First-principles data

Q: What does AM05 give for B2 RhAl in Pm-3m?
A: The atomic volume is 13 Å³/atom.

Task: estimate the EDIP (force field) result for 2H-SiC in P63mc (+1.5% biaxial strain in the (0001) plane).
Answer: atomic volume 11 Å³/atom
When unstrained SiC (P63mc) is measured, the volume is 10.34 Å³/atom (diffraction).

Q: What does DFT-PBEsol give for cubic TaC (at 7.5 GPa)?
A: The atomic volume is 11 Å³/atom.
When TaC (Fm-3m) at ambient pressure is measured, the volume is 11.04 Å³/atom (diffraction).

Task: estimate the SevenNet-l3i5 (machine-learned potential) result for MgZnSe2 in R-3m.
Answer: atomic volume 20 Å³/atom

Task: estimate the PET-OMat-S (machine-learned potential) result for CdZn₂SSe₂ in I4̄m2.
Answer: atomic volume 24 Å³/atom

Q: What does vdW-DF-cx give for PbSb2O6 in P-31m (at 12 GPa)?
A: The atomic volume is 14 Å³/atom.
Measurements on PbSb2O6 (P-31m) at ambient pressure find a volume of 14.54 Å³/atom (diffraction).

Task: estimate the CHGNet 0.3.0+D3(BJ) (machine-learned potential) result for SrMg₂N₂ in P3̄m1.
Answer: atomic volume 14 Å³/atom

Task: estimate the RPBE result for ordered Sc₀.₅In₀.₅N in P3m1.
Answer: atomic volume 16 Å³/atom

Q: What does PET-MAD-S 1.6 (machine-learned potential) give for TaW₂N₃ in P6̄m2?
A: The atomic volume is 10 Å³/atom.

Task: estimate the Tersoff (force field) result for zinc blende Si₀.₅Ge₀.₅.
Answer: atomic volume 21 Å³/atom

Q: What does DFT-r2SCAN give for PbH₂ in P4₂/mnm?
A: The atomic volume is 16 Å³/atom.

Q: What does DFT-PBE give for RbKMg2F6 in Fm-3m?
A: The atomic volume is 14 Å³/atom.

Q: What does MACE-MPA-0 (machine-learned potential) give for Ta₂Mo₂CN in I4̄m2?
A: The atomic volume is 13 Å³/atom.

Q: What does DFT-r2SCAN give for CaPd₂As₂ in I4/mmm?
A: The atomic volume is 19 Å³/atom.

Q: What does rSCAN give for K2AgP in Cmcm?
A: The atomic volume is 28 Å³/atom.
Measurements on K2AgP (Cmcm) find a volume of 28.14 Å³/atom (diffraction).

Task: estimate the DFT (LDA) result for K2Li2TeS in Imma.
Answer: atomic volume 24 Å³/atom